First-principles data

ScInPbCl6 in P312 by HSE06 hybrid DFT => V/N 33.1 Å³ per atom
AuVS2 in R-3m, No. 166, at a pressure of 15 GPa by r2SCAN meta-GGA => V/N 15.1 Å³ per atom [experiment: AuVS2 (P63/mmc) at ambient pressure: volume 16.49 Å³/atom (diffraction)]
Hf3ZrO8 in Amm2 by TM => V/N 11.1 Å³ per atom
Mn2As2O7 in C2/m, No. 12, collinear AFM, moments changing sign from one (001) plane to the next by r2SCAN meta-GGA => V/N 12.7 Å³ per atom [experiment: Mn2As2O7 (C2/m): volume 12.57 Å³/atom (295 K, diffraction)]
W2ReS4Se2 in Cm, No. 8, at a pressure of 2 GPa by rev-vdW-DF2 => V/N 17.9 Å³ per atom
PbGe8Si3 in P3m1, No. 156 by DFT (PBEsol) => V/N 23.3 Å³ per atom
Ta3Mo5 in Imm2, No. 44 by MACE-MPA-0 (machine-learned potential) => V/N 16.5 Å³ per atom
PbCrF6 in Fm-3m, No. 225 by r2SCAN meta-GGA => V/N 19.4 Å³ per atom
CaNS3 in R-3, No. 148 by rev-vdW-DF2 => V/N 19.3 Å³ per atom
BaTaO3 in Pm-3m, No. 221 by r2SCAN meta-GGA => V/N 13.7 Å³ per atom
Ni5Sn in Cmmm, No. 65 by r2SCAN meta-GGA => V/N 11.8 Å³ per atom
BaSr2CaZr2Ti2O12 in R3m, No. 160 by MACE-MPA-0 (machine-learned potential) => V/N 13.8 Å³ per atom